RPA@r²SCAN predicts that Nb₂V₂CN₃ [P3m1] has a formation energy per atom of -0.82 eV/atom.

HSE06 gives BaSnF₆ [R-3] a calculated smallest valence-to-conduction band gap at the same k-point of 7.719 eV.

PBEsol predicts that Ca₂NiPd [Immm] has a calculated bandgap of 0.00 eV.

SCAN+rVV10 gives ScZnPO [R-3m] (remark: doubtful: it includes the strain energy of another functional's geometry) a formation energy per atom of -1.95 eV/atom.

r²SCAN+SOC gives AgSr2LaSe4 [P2/m] a directionally averaged hole effective mass (harmonic mean) of 0.608 m_0.

HSE06+D3 predicts that CuC₂N₃ [Cmcm] (+1% (010) biaxial strain) (remark: without LO-TO splitting) has an ω_max(Γ) of 2496 cm-1. In the lab, unstrained CuC2N3 (Cmcm) shows a highest zone-centre phonon of 2294 cm⁻¹ (powder, Raman and infrared spectroscopy).

HSE06 gives Pb₄MgS₅ [R-3m] (at a pressure of 2 GPa) (remark: without LO-TO splitting) an ω_max(Γ) of 296 cm-1.

vdW-DF-cx gives Mg4IrCu [I422] (at 7.5 GPa) (remark: without LO-TO splitting) an ω_max(Γ) of 361 cm-1.

HSE06+D3(BJ) gives YLu2F3Br6 [C2/m] a polycrystalline shear modulus in the Voigt-Reuss-Hill approximation of 17.57 GPa, an aggregate Young's modulus Y (VRH) of 43.45 GPa, an ω_max(Γ) of the simulation cell of 523.2 cm-1, an energy of mixing ΔE_mix (reference states: YFBr₂ and LuFBr₂, both in space group Immm) of 0.060 meV per atom and an isotropic Poisson ratio (VRH) of 0.236.

r²SCAN+D3(BJ) predicts that Sc₃InO₆ [R-3] has a V/N of 12.2 Å³/atom.

r2SCAN gives SrAgPdSi₂ [I-4m2] a (ρλ)_c of 9.803 10⁻¹⁶ Ω m².

r2SCAN predicts that MgZrRuCu [P4mm] has a Drude plasma energy ħω_p averaged over directions of 4.462 eV, an ab-plane unscreened plasma frequency of 4.298 eV, a Drude plasma energy ħω_p along the c axis of 4.772 eV, a mean ρ_0 × λ over crystal directions of 12.11 10⁻¹⁶ Ω m², a basal-plane ρλ of 12.83 10⁻¹⁶ Ω m² and a (ρλ)_c of 10.88 10⁻¹⁶ Ω m².

HSE06 predicts that NbWRu₆Si₄ [I4/mmm] has a lowest zone-center optical phonon frequency (negative if imaginary) of -46.00 cm-1.

Hartree-Fock gives FeC₂N₂S₂ [P-1] a magnetic moment per atom of 0.00 Bohr magnetons per atom.

HSE06 gives ordered Ge₁.₅Si₁.₅C [Pmm2] (at a pressure of 3 GPa) a V/N of 15.4 Å³/atom.

rVV10 predicts that WSeTe [C2/m] has a lowest zone-center optical phonon frequency (negative if imaginary) of 96.21 cm-1.

PBEsol predicts that Ca₂SiTe₄ [I-42m] has a conduction-band effective mass of 0.62 m_0.

optB88-vdW gives MgPb₂SnTe₄ [C2/m] (at a pressure of 3 GPa) a V/N of 31.0 Å³/atom.

PBEsol predicts that BeCdPb₂P₄ [I-4] has a V/N of 23.3 Å³/atom.

LAK gives TiMnRhGe [F-43m] (+0.8% (001) biaxial strain) a V/N of 13.8 Å³/atom.

r2SCAN gives PdPt5Fe2 [I4/mmm] (remark: not the ground state) a magnetic moment per atom of 1.18 Bohr magnetons per atom.

r2SCAN gives LiCo₂GaO₄ [I-42m] a lowest zone-center optical phonon frequency (negative if imaginary) of 163.0 cm-1.

MS-PBEl gives Mg2TeSe [P4/nmm] (2 + 2 superlattice) a V/N of 23.9 Å³/atom.

r²SCAN+D3(BJ) gives TiF [R-3m] (+1% (0001) biaxial strain) an E_strained − E_unstrained of 2.004 meV per atom and a mean in-plane stress σ_∥ (positive = tensile) of 2.618 GPa.

HSE06+D3(BJ) predicts that Y₄Sb₂S₃ [P-3m1] has an elastic stiffness constant C33 of 61.87 GPa, an elastic stiffness constant C44 of 15.33 GPa, an isotropic Poisson ratio (VRH) of 0.298, a speed of sound (longitudinal, polycrystalline) of 3.957 km s⁻¹, a polycrystalline transverse sound velocity of 2.122 km s⁻¹ and a Debye temperature derived from elastic moduli of 238.3 K.

r²SCAN+SOC gives Ti₂MoSi [Ama2] a D(E) averaged from about 0.2 eV below to about 0.2 eV above E_F of 1.115 states/eV per atom.

vdW-DF2 predicts that W₂MoPd [P4/mmm] has a D(E) averaged from about 0.2 eV below to about 0.2 eV above E_F of 1.042 states/eV per atom and an average v_F of 3.461 10⁵ m/s.

PBEsol gives B4 MgSe (+0.75% (11-20) biaxial strain) (remark: without LO-TO splitting) an ω_max(Γ) of 287 cm-1.

HSE06 gives AgIn₂PSe₂ [I-4m2] (+0.5% (001) biaxial strain) (remark: without LO-TO splitting) an ω_max(Γ) of 316 cm-1.

PBEsol gives AlBiSe2 [C2/c] (on the lattice of AlBiS2) a D(E) averaged from about 0.4 eV below to about 0.4 eV above E_F of 0.120 states/eV per atom and an ω_max(Γ) of the simulation cell of 423.8 cm-1.

LDA gives Ag₂AlGaSSe₃ [P1] a directionally averaged hole effective mass (harmonic mean) of 0.290 m_0.

MS0 predicts that In3Al2P4Sb [Imm2] has a calculated bandgap of 0.84 eV.